BaSrCoWO6 (space group F-43m), neutral Sr vacancy, 40-atom cell by GGA-PBEsol (remark: not the ground state) -> density of states within about 0.4 eV of the Fermi level 0.376 states/eV per atom, spin polarisation near the Fermi level -78.60 %, net spin moment of the cell 14 μB, largest spin moment on one atom 2.768 μB
CdPb4S5 (space group I4) by GGA-PBEsol (remark: without LO-TO splitting) -> highest zone-center phonon 227 cm⁻¹
ordered Hf0.25Zr0.25Ti0.5S2 (space group P-1) by r2SCAN+D3(BJ) -> hole mass (harmonic mean over directions) 0.654 m_e
MnRh2Zr(110) (space group Fm-3m), 4.4 Å film by r²SCAN -> calculated band gap 0.0 eV
AuCa2Pd3 (space group R-3m), neutral calcium-on-gold antisite, 24-atom cell by r²SCAN -> density of states within about 0.4 eV of the Fermi level 0.386 states/eV per atom
SrZnO2 (space group Pna21) by HSE -> calculated widest gap near the Fermi level 3.623 eV, calculated gap between filled and empty levels 3.623 eV; vs experimental value: SrZnO2 (Pnma): band gap = 3.95 eV (nanostructure, optical absorption edge)
Ir2P2Y (space group P4/nmm) by r²SCAN -> density of states within about 0.2 eV of the Fermi level 0.345 states/eV per atom
InN4PZn2 (space group Pmn21) by PET-MAD-S 1.6 (machine-learned potential) -> volume 12 Å³ per atom
InSnZr2 (space group P4/mmm), lead-on-indium substitution, 1 in 8 by HSE -> density of states within about 0.4 eV of the Fermi level 0.419 states/eV per atom
SnTiZr(001) (space group I4/mmm), 7.8 Å film by PBEsol+DMFT -> largest lasting moment of a d shell in the paramagnet 0.510 μB, largest instantaneous moment of a d shell 1.698 μB, mass enhancement of the quasiparticles 1.287
Co4Ni2Ru (space group I4mm), neutral vacancy on the cobalt sublattice (next to 4 Co, 4 Ni and 4 Ru), 35-atom cell, from the pure elements by r2SCAN+rVV10 -> formation energy 1.8 eV
IrMgSc2(110) (space group Fm-3m), 11.7 Å film by r²SCAN -> density of states within about 0.2 eV of the Fermi level 0.916 states/eV per atom
ordered In0.5Al0.5P0.125As0.875 (space group R3m), neutral vacancy on the arsenic sublattice (site 5 of 7), 48-atom cell, from the pure elements by r2SCAN+D3(BJ) (remark: doubtful: it includes the strain energy of another functional's geometry) -> formation energy 3.0 eV
ordered Cd0.4Zn0.6Te (space group Cm), neutral hydrogen at an interstitial site, 30-atom cell by HSE (remark: doubtful: two programs disagree under PBEsol) -> largest spin moment on one atom 0.431 μB
Al7Ga5 (space group C2/m) by LDA -> density of states within about 0.4 eV of the Fermi level 0.420 states/eV per atom
S4VZr (space group Pc) by PBEsol+DMFT -> largest lasting moment of a d shell in the paramagnet 1.129 μB, largest instantaneous moment of a d shell 1.958 μB, mass enhancement of the quasiparticles 2.789
CaO4Cl2 (space group Ccce), sheet, 1 layer by r2SCAN+D3(BJ) -> ionization energy 5.1 eV
BiLiO6Zr2 (space group R3) by MACE-MPA-0 (machine-learned potential) -> formation energy -2.7 eV per atom
ZrIr2Pt (space group P4/mmm), neutral Pt vacancy, 32-atom cell by r2SCAN+rVV10+SOC -> density of states within about 0.4 eV of the Fermi level 0.580 states/eV per atom
AuBa2P(110) (space group Fm-3m), 11.0 Å film by HSE03 -> calculated band gap 0.8 eV
Cs2LaRuO6 (space group I4/mmm) by WC -> calculated band gap 0.0 eV
HfSn3SSe7 (space group P3m1), Te substituting for Se (site 4 of 7), 1 in 21 by r2SCAN+D3(BJ) -> lattice constant a 3.796 Å, lattice constant c 24.88 Å, mean distance from the doped site to its 3 nearest neighbours 2.878 Å, change in volume per atom 1.144 %
ordered In0.4Al0.6P0.8Sb0.2 (space group Cm) by PET-OMat-S (machine-learned potential) -> shear modulus (Hill average) 35.69 GPa, Young's modulus (Hill average) 90.40 GPa, Poisson's ratio (Hill average) 0.266, Vickers hardness (empirical estimate) 5.389 GPa, longitudinal speed of sound in a polycrystal 5.450 km/s, transverse speed of sound in a polycrystal 3.076 km/s
wurtz-stannite Ag2CdS4Si by rSCAN (remark: doubtful: it includes the strain energy of another functional's geometry) -> formation energy -0.6 eV per atom
Ba2H6Mg(111) (space group Fm-3m), 9.2 Å film by rev-vdW-DF2 -> ionization energy 4.1 eV
Mg3MnO4 (space group Cmmm), nickel-on-manganese substitution, 1 in 8 by DD-RSH-CAM -> calculated widest gap near the Fermi level 5.962 eV, calculated gap between filled and empty levels 5.962 eV, net spin moment of the cell 3 μB, largest spin moment on one atom 4.512 μB
Ir4Ni (space group R-3m) by PET-OMat-S (machine-learned potential) -> shear modulus (Hill average) 179.4 GPa, Young's modulus (Hill average) 449.2 GPa, elastic constant C11 580.2 GPa, elastic constant C12 180.9 GPa, elastic constant C13 160.0 GPa, elastic constant C33 559.1 GPa
AlRh5Ti4 (space group P4/mmm) by PET-OMAD-S (machine-learned potential) -> shear modulus (Hill average) 61.82 GPa, Young's modulus (Hill average) 167.5 GPa, elastic constant C11 285.7 GPa, elastic constant C12 120.3 GPa, elastic constant C13 169.6 GPa, elastic constant C33 244.2 GPa
Ag4Al3 (space group Cm) by r²SCAN -> density of states within about 0.2 eV of the Fermi level 0.290 states/eV per atom
Cs2Se4Sn2Sr(010) (space group C2/m), 6.3 Å film by HSE (remark: doubtful: the cells may differ in a second way, such as a distortion that only some of them made, so their differences needn't come from the stated change) -> calculated band gap 2.3 eV
Ca2PtSrY (space group P4/mmm), neutral vacancy on the yttrium sublattice, 30-atom cell, from the pure elements by PET-OMAD-S (machine-learned potential) -> formation energy 1.1 eV
Ag3Co3CuIr (space group P-4m2), neutral iridium-on-copper antisite, 32-atom cell by LDA -> density of states within about 0.4 eV of the Fermi level 1.117 states/eV per atom, spin polarisation near the Fermi level -53.05 %, net spin moment of the cell 23.81 μB, largest spin moment on one atom 1.743 μB